DFT results

Q: What does CHGNet 0.3.0 (machine-learned potential) give for hexagonal WC (P-6m2, #187) (+0.75% biaxial strain in the (10-10) plane)?
A: The mean atomic volume is 10.7 A^3/atom.
When unstrained WC (P-6m2) is measured, the volume is 10.32 Å³/atom (diffraction).

Task: estimate the PET-OMAD-S (machine-learned potential) result for CdPb$_2$S$_2$Se (I4/mmm, #139).
Answer: mean atomic volume 24.6 A^3/atom

Q: What does PET-OMAD-S (machine-learned potential) give for zinc-blende GaSb (F-43m) (at 2 GPa)?
A: The mean atomic volume is 27.4 A^3/atom.

Task: estimate the WC result for rock-salt BaS (at 6 GPa).
Answer: mean atomic volume 28.8 A^3/atom
Experiment gives BaS (Fm-3m) at ambient pressure a volume of 32.58 Å³/atom (diffraction).

Q: What does PBEsol give for rock-salt MgO (at 12 GPa)?
A: The mean atomic volume is 8.7 A^3/atom.
In the lab, MgO (Fm-3m) at ambient pressure shows a volume of 9.35 Å³/atom (300 K, diffraction).

Q: What does PET-OMAD-S (machine-learned potential) give for CaBGeH (P3m1, #156)?
A: The mean atomic volume is 12.9 A^3/atom.

Q: What does PBE give for LaZn (Pm-3m, #221) (at 4 GPa)?
A: The mean atomic volume is 25.2 A^3/atom.
As measured, LaZn (Pm-3m) at ambient pressure has a volume of 26.37 Å³/atom (diffraction).

Task: estimate the PBEsol result for ordered Ga$_{0.25}$Al$_{0.75}$As (I-42m, #121).
Answer: mean atomic volume 22.9 A^3/atom

Q: What does PW91 give for InAl2P3 (P3m1)?
A: The mean atomic volume is 23.0 A^3/atom.

Q: What does r2SCAN give for delafossite CuGaO$_2$ (R-3m, #166)?
A: The mean atomic volume is 11.0 A^3/atom.
Experimentally, CuGaO2 (R-3m) has a volume of 11.32 Å³/atom (diffraction).

Task: estimate the PBEsol result for ordered Rb$_{0.5}$K$_{0.5}$Cl (P4/mmm, #123).
Answer: mean atomic volume 32.9 A^3/atom

Task: estimate the PET-MAD-S 1.6 (machine-learned potential) result for GaBP$_2$ (P-4m2, #115) (-1% biaxial strain in the (001) plane).
Answer: mean atomic volume 15.4 A^3/atom